Task: estimate the PBEsol result for E-phase TiNiSi (remark: doubtful: it includes the strain energy of another functional's geometry).
Answer: formation enthalpy -0.91 eV/atom

Task: estimate the LAK result for Sn2GeSiO8 (Pmmm) (remark: doubtful: it includes the strain energy of another functional's geometry).
Answer: formation enthalpy -2.01 eV/atom

Task: estimate the MACE-MPA-0 (machine-learned potential) result for B20 MnSi (P2_13).
Answer: formation enthalpy -0.51 eV/atom
Experiment gives MnSi (P213) a formation enthalpy of -60 kJ/mol.

Q: What does LDA give for BNbO4 (I41/amd) (remark: doubtful: it includes the strain energy of another functional's geometry)?
A: The formation enthalpy is -3.01 eV/atom.

Q: What does LDA give for ordered Pd3Zn0.5Hg0.5 (P-6m2)?
A: The formation enthalpy is -0.21 eV/atom.

Q: What does PBEsol give for In3GaC6N12 (R3)?
A: The formation enthalpy is 0.01 eV/atom.

Q: What does PBE give for ζ′-Ag2Ga?
A: The formation enthalpy is -0.06 eV/atom.

Q: What does LDA give for Ag5CuSn2 (P2_1/m)?
A: The formation enthalpy is 0.00 eV/atom.

Q: What does PBEsol give for Cd2ZnSeTe2 (Imm2)?
A: The formation enthalpy is -0.43 eV/atom.

Q: What does PBE give for Fe3Ni2 (R-3m)?
A: The formation enthalpy is 0.04 eV/atom.

Task: estimate the RPBE result for YNbO4 (P2/c) (remark: doubtful: it includes the strain energy of another functional's geometry).
Answer: formation enthalpy -3.06 eV/atom

Task: estimate the PET-OMat-S+D3(BJ) (machine-learned potential) result for a 2D sheet of ordered Sb2Se0.5Te2.5 (P2/m) (1L).
Answer: formation enthalpy -0.08 eV/atom

Q: What does PET-OMat-S (machine-learned potential) give for Fe2P-type CoNiP?
A: The formation enthalpy is -0.50 eV/atom.

Task: estimate the SevenNet-0 (machine-learned potential) result for HfSi2GeO8 (P-1).
Answer: formation enthalpy -2.52 eV/atom

Task: estimate the LAK result for ordered Hf0.5Ti0.5O2 (Pmmm).
Answer: formation enthalpy -3.63 eV/atom
Experimentally, HfTiO4 (orthorhombic alpha-PbO2 type, disordered, Pbcn) has a formation enthalpy of -2034 kJ/mol (powder, 298 K, oxide-melt solution calorimetry with tabulated oxide enthalpies).

Task: estimate the PBEsol result for Ta2NbRu3 (P4/mmm).
Answer: formation enthalpy -0.27 eV/atom